formula  space group  system  theory  remark  result  measured
orthorhombic Ag2 Ge4 O9  Pca21, no. 29  -  DFT (PBEsol)  doubtful  total (electronic + ionic) dielectric constant 15  -
monoclinic Co6 Pd1 Pt1 Zr8  P2/m, no. 10  -  r2SCAN meta-GGA  -  net magnetic moment μ 0.4 μ_B/atom  -
orthorhombic K1 Li4 Rb3 Te4  Fmm2, no. 42  -  r2SCAN meta-GGA  -  mean atomic volume 32 A^3/atom  -
triclinic Cd1 Hf4 Pt4 Zn3  P-1, no. 2  -1.2% isotropic strain within the (010) plane  DFT (PBEsol)  -  density of states N(E) averaged over approximately EF ± 0.4 eV 0.409 states/eV per atom; strain energy per atom 4.562 meV per atom; direction-averaged in-plane stress σip (positive for tension) -3.516 GPa  -
orthorhombic Al6 Cu1 Ir2 Ni1  Amm2, no. 38  under 2.5 GPa pressure  DFT (PBEsol)  -  mean atomic volume 13 A^3/atom  -
trigonal Mg1 Pb3 Sn2 Te6  P3m1, no. 156  -  PET-OMat-S (machine-learned potential)  -  K0 39 GPa  -
hexagonal Au1 Ba1 Mg1  P-62m, no. 189  +3% uniaxial deformation along [11-20], cell otherwise fixed  r2SCAN meta-GGA  doubtful: the cells may differ in a second way, such as a distortion that only some of them made, so their differences needn't come from the stated change  density of states N(E) averaged over approximately EF ± 0.2 eV 0.697 states/eV per atom  -
monoclinic Cd1 Cu4 S7 Si2  C2, no. 5  -  WC  doubtful: it includes the strain energy of another functional's geometry  E_f -0.5 eV/atom  -
rhombohedral Ge2 Hf2 Ni1 Pt1  R3m, no. 160  -  DFT (PBEsol)  -  C13 104.0 GPa; C33 279.0 GPa; C44 72.54 GPa; Poisson's ratio from the Hill-averaged bulk and shear moduli 0.299; polycrystalline longitudinal elastic wave velocity vl 4.677 km s⁻¹; vt (polycrystal) 2.504 km s⁻¹  -
tetragonal Al2 Te3  I41md, no. 109  -  DFT (PBEsol)  -  K0 19 GPa  -
tetragonal Ag6 Ge1 O8 S1  I41/amd, no. 141  +1% equibiaxial strain in (001), other strain components zero  HSE06 hybrid DFT  -  theoretical min. direct gap 0.788 eV  -
tetragonal In2 Li1 Sc1  P4/mmm, no. 123  -  MACE-MPA-0 (machine-learned potential)  doubtful: it relaxed to a cell whose proportions differ from the given one's by over 8%  mean atomic volume 22 A^3/atom  -
hexagonal In3 Ni3 Pd2  P-62m, no. 189  -  PBEsol+DMFT  -  theoretical band gap 0.0 eV  -
hexagonal Ge2 Mo1  P6222, no. 180  -0.75% isotropic strain within the (0001) plane  HSE06 hybrid DFT  -  mean atomic volume 15 A^3/atom  unstrained Ge2 Mo1 (Pnma): volume 15.65 Å³/atom (diffraction)
cubic Cd1 Pd1  Pm-3m, no. 221  -  DFT (PBEsol)  -  density of states N(E) averaged over approximately EF ± 0.2 eV 0.398 states/eV per atom  -
orthorhombic Hf2 Ni1 Pd1 Rh4  Cmmm, no. 65  -  PET-OMat-S (machine-learned potential)  -  VRH shear modulus G 90.87 GPa; polycrystalline Young's modulus (Hill) 237.1 GPa; Poisson's ratio from the Hill-averaged bulk and shear moduli 0.304; polycrystalline longitudinal elastic wave velocity vl 5.012 km s⁻¹; vt (polycrystal) 2.658 km s⁻¹; θD from elastic constants 358.1 K  -
hexagonal Ag3 Au2 Y3  P-62m, no. 189  -  HSE06 hybrid DFT  -  theoretical band gap 0.0 eV  -
scheelite-type BaMoO4  I41/a  -1.5% uniaxial strain along [100]  HSE06 hybrid DFT  -  theoretical band gap 5.7 eV  unstrained BaMoO4 (scheelite, I41/a): optical gap 4.5 eV (powder, ball-milled 5 h at 500 rpm, crystallite size 24 nm, UV-Vis absorption)
monoclinic Al1 As2 Ga4 N3  Cm, no. 8  -  PET-OMAD-S (machine-learned potential)  without LO-TO splitting  highest-frequency Γ mode without LO–TO splitting 640 cm-1  -
Hf1 S1 Se3 Sn1  -  sheet  r2SCAN meta-GGA  doubtful: the gap is so narrow that the bands may be crossed or inverted  theoretical band gap 0.1 eV  -
Ni3Pt4Cu  P4/mmm  at 10 GPa  DFT (PBEsol)  -  net magnetic moment μ 0.4 μ_B/atom  -
tetragonal Ag2 Ge2 Sm1  I4/mmm, no. 139  -1% isotropic strain within the (001) plane  r2SCAN meta-GGA  -  net magnetic moment μ 1.1 μ_B/atom  -
tetragonal C1 Cl6 Sr6 Te1  P4/mmm, no. 123  -  r2SCAN meta-GGA  -  E_f -2.0 eV/atom  -
cubic Cs2 H6 Pd1  Fm-3m, no. 225  keeping the Rb2PdH6 lattice  PET-MAD-S 1.6 (machine-learned potential)  -  VRH shear modulus G 2.49 GPa; polycrystalline Young's modulus (Hill) 7.27 GPa; C11 33.27 GPa; C12 25.59 GPa; C44 1.86 GPa; Poisson's ratio from the Hill-averaged bulk and shear moduli 0.457  -